Simulation summary

1. LiZnSb (space group #216): PET-OMAD-S (machine-learned potential) shear modulus (Hill average) 25.24 GPa, Young's modulus (Hill average) 65.15 GPa, elastic constant C11 76.09 GPa, elastic constant C12 39.66 GPa, elastic constant C44 31.41 GPa, Poisson's ratio (Hill average) 0.290
2. Mg2Ag2Ga2SeS5 (space group #1): DFT-PBEsol shear modulus (Hill average) 17.87 GPa, Young's modulus (Hill average) 48.97 GPa, highest zone-centre vibration of the computed cell 384.9 cm⁻¹, energy of mixing from MgAgGaSe3 and MgAgGaS3 in the Cm structure -4.701 meV/atom, Poisson's ratio (Hill average) 0.370, longitudinal speed of sound in a polycrystal 4.640 km/s
3. BaBeSbH (space group P3m1): PET-OMAD-S (machine-learned potential) shear modulus (Hill average) 34.42 GPa, Young's modulus (Hill average) 83.00 GPa, elastic constant C11 102.7 GPa, elastic constant C12 22.82 GPa, elastic constant C13 26.30 GPa, elastic constant C33 71.66 GPa
4. monoclinic Ga2Se3: DFT-r2SCAN shear modulus (Hill average) 22.87 GPa, Young's modulus (Hill average) 55.95 GPa, Poisson's ratio (Hill average) 0.223, longitudinal speed of sound in a polycrystal 3.605 km/s, transverse speed of sound in a polycrystal 2.153 km/s; vs expt.: Ga2Se3 (F-43m): Young's modulus 60.5 GPa (Berkovich nanoindentation)
5. ZrTiFeAl3 (space group #160): PET-OMat-S (machine-learned potential) shear modulus (Hill average) 69.94 GPa, Young's modulus (Hill average) 175.5 GPa, elastic constant C11 206.0 GPa, elastic constant C12 72.63 GPa, elastic constant C13 76.81 GPa, elastic constant C33 210.6 GPa
6. Sn3GeS2Se6 (space group #156): MACE-MPA-0+D3(BJ) (machine-learned potential) shear modulus (Hill average) 17.06 GPa, Young's modulus (Hill average) 43.17 GPa, elastic constant C11 99.63 GPa, elastic constant C12 34.45 GPa, elastic constant C13 10.79 GPa, elastic constant C33 27.54 GPa
7. Ce2O2Te (space group #164): MACE-MPA-0 (machine-learned potential) shear modulus (Hill average) 46.81 GPa, Young's modulus (Hill average) 117.2 GPa, elastic constant C11 123.6 GPa, elastic constant C12 43.41 GPa, elastic constant C13 56.36 GPa, elastic constant C33 155.7 GPa
8. Al3AsSb2 (space group #156): PET-OMAD-S (machine-learned potential) shear modulus (Hill average) 29.60 GPa, Young's modulus (Hill average) 75.14 GPa, elastic constant C11 98.40 GPa, elastic constant C12 33.60 GPa, elastic constant C13 29.07 GPa, elastic constant C33 107.9 GPa